Simulation summary

Compound	Symmetry	Case	experiment	Functional	Remark	Result
HfSn2S6	C2/m	at 4.5 GPa	-	PET-OMat-S+D3(BJ) (machine-learned potential)	-	atomic volume 20.2 Å3/atom
CaZrPd<sub>4</sub>Bi<sub>2</sub>	No. 166	+1.5% biaxial strain in (0001), no Poisson relaxation	-	PET-MAD-S 1.6 (machine-learned potential)	-	E(ε) − E(0) 5.641 meV atom⁻¹; avg. in-plane stress (+ = tension) 2.883 GPa
In<sub>2</sub>GaYN<sub>4</sub>	No. 8	-	-	PET-OMat-S (machine-learned potential)	-	K<sub>0</sub> 119 GPa
Ni2Cu2In3Sn	Pmm2	-	-	PBE	-	average DOS within approximately ±0.2 eV of the Fermi level 0.500 states/eV per atom
ordered Si<sub>0.5</sub>Sn<sub>0.5</sub>	No. 194	-	-	PBE	-	enthalpy of formation 0.40 eV per atom
In2Ga3AlSb6	P3m1	-	-	r2SCAN	-	mass per unit volume 5.326 g cm⁻³; ⟨d<sub>NN</sub>⟩ 2.694 Å; a 4.429 Å; c-axis length 21.96 Å; mean distance d<sub>avg</sub> of the 4 nearest atoms from the Sb site 2.724 Å
LuFeBC	No. 99	-	-	r2SCAN	-	calculated E<sub>gap</sub> 0.00 eV
NaLi<sub>3</sub>H<sub>8</sub>N<sub>4</sub>	No. 5	-	-	PET-MAD-S 1.6+D3(BJ) (machine-learned potential)	without LO-TO splitting	top zone-centre optical mode 3498 cm⁻¹
Co<sub>2</sub>Ir<sub>2</sub>GeSi<sub>3</sub>	No. 6	same cell size and shape as Co<sub>2</sub>Ni<sub>2</sub>GeSi<sub>3</sub>	-	PBEsol	-	average DOS within approximately ±0.2 eV of the Fermi level 0.509 states/eV per atom
beta-Sn	No. 141	+1% biaxial strain in (110), no Poisson relaxation	-	PET-OMat-S (machine-learned potential)	-	E(ε) − E(0) 1.752 meV atom⁻¹; avg. in-plane stress (+ = tension) 0.948 GPa
thortveitite-type In<sub>2</sub>Ge<sub>2</sub>O<sub>7</sub>	No. 12	-0.5% uniaxial deformation along [001]	In2Ge2O7 (C2/m): a = 6.647, b = 8.773, c = 4.918 Å (300 K, X-ray diffraction, on the paper's own axes)	PBEsol	-	a 6.668 Å; lattice constant b 8.888 Å; c-axis length 4.936 Å; mass per unit volume 5.653 g cm⁻³; ⟨d<sub>NN</sub>⟩ 1.822 Å; shortest bond length from Ge to its first coordination sphere 1.733 Å
Mg<sub>2</sub>SnZn<sub>2</sub>O<sub>5</sub>	No. 160	-	-	PBE	-	calculated E<sub>gap</sub> 0.00 eV
AuMnSb	F-43m	-	-	PET-OMat-S (machine-learned potential)	not the ground state	lowest Γ-point phonon frequency excluding acoustic modes (imaginary reported as negative) 115.6 cm⁻¹
MoSnO<sub>4</sub>	No. 31	-	MoSnO4 (P213): highest zone-centre phonon = 911 cm⁻¹ (nanostructure, Raman)	CHGNet 0.3.0 (machine-learned potential)	without LO-TO splitting	top zone-centre optical mode 592 cm⁻¹
Mn2Fe3Pt4Ni3	Amm2	-	-	MACE-MPA-0 (machine-learned potential)	-	K<sub>0</sub> 172 GPa
Fe2BiAsO6	R3	spins ferromagnetic	-	PBEsol	-	atomic volume 11.7 Å3/atom
GaTe	-	two-dimensional crystal, biaxially strained in plane by +2%	-	PBEsol	-	ionisation energy 5.29 eV
SrFePt	No. 74	-	-	PBE	-	average DOS within approximately ±0.2 eV of the Fermi level 0.757 states/eV per atom; spin polarisation of the electronic states near the Fermi level -49.05 %; maximum spin magnetic moment on a single atom 2.579 Bohr magnetons
Ti4NbN5	R-3m	-1.6% uniaxial strain along [0001]	-	r2SCAN	-	average DOS within approximately ±0.2 eV of the Fermi level 0.431 states/eV per atom; E(ε) − E(0) 3.076 meV atom⁻¹; σ (uniaxial, tension positive) -6.035 GPa
ordered Mg<sub>0.5</sub>Hg<sub>0.5</sub>Te	No. 156	-	-	PBEsol	doubtful; without LO-TO splitting	top zone-centre optical mode 246 cm⁻¹
In<sub>2</sub>GaAlO<sub>6</sub>	No. 146	+1.5% (10-10) biaxial strain	-	SevenNet-0+D3(BJ) (machine-learned potential)	-	E(ε) − E(0) 4.081 meV atom⁻¹; avg. in-plane stress (+ = tension) 3.883 GPa
Sr2PdWO6	Fm-3m	-	-	PBEsol	-	average DOS within approximately ±0.2 eV of the Fermi level 0.296 states/eV per atom
Ge5SiN8	F-43m	-3% biaxial strain in the (001) plane, other dimensions held	-	HSE06@PBE	-	calculated smallest valence-to-conduction band gap at the same k-point 3.213 eV
ReSSe	P-3m1	-2% biaxial strain in the (0001) plane	-	PBE+D3(BJ)	-	average DOS within approximately ±0.2 eV of the Fermi level 0.622 states/eV per atom; avg. in-plane stress (+ = tension) -1.909 GPa
ordered Ge<sub>0.5</sub>Si<sub>0.5</sub>O<sub>2</sub>	No. 8	-1% (100) biaxial strain	-	PET-MAD-S 1.6 (machine-learned potential)	-	atomic volume 18.3 Å3/atom
Mg<sub>2</sub>Dy<sub>3</sub>Mn<sub>13</sub>	No. 12	-	-	PBE	-	enthalpy of formation 0.11 eV per atom
MgCdSiGeO<sub>6</sub>	No. 146	-	-	revPBE	doubtful: it includes the strain energy of another functional's geometry	enthalpy of formation -1.70 eV per atom
Rb3CsCl3I	Pm-3m	+2% uniaxial strain along [110], other dimensions held	-	HSE06@PBE	-	calculated smallest valence-to-conduction band gap at the same k-point 5.335 eV
Mo6GaAs	Pm-3	+2% biaxial strain in the (001) plane	-	PET-MAD-S 1.6 (machine-learned potential)	-	E(ε) − E(0) 15.57 meV atom⁻¹; avg. in-plane stress (+ = tension) 8.523 GPa
B<sub>4</sub>Sb<sub>3</sub>P	No. 215	-	-	MACE-MPA-0 (machine-learned potential)	-	atomic volume 16.7 Å3/atom
HfNi<sub>2</sub>Si<sub>2</sub>	No. 139	+2% uniaxial deformation along [001]	-	PBEsol	-	a 3.683 Å; c-axis length 9.796 Å; mass per unit volume 8.800 g cm⁻³; ⟨d<sub>NN</sub>⟩ 2.371 Å; shortest bond length from Ni to its first coordination sphere 2.251 Å; longest Ni–neighbour distance in the first coordination sphere 2.251 Å
Hf<sub>2</sub>RuNi	No. 123	+1% (001) biaxial strain	-	PBE	-	average DOS within approximately ±0.2 eV of the Fermi level 0.698 states/eV per atom; avg. in-plane stress (+ = tension) 2.666 GPa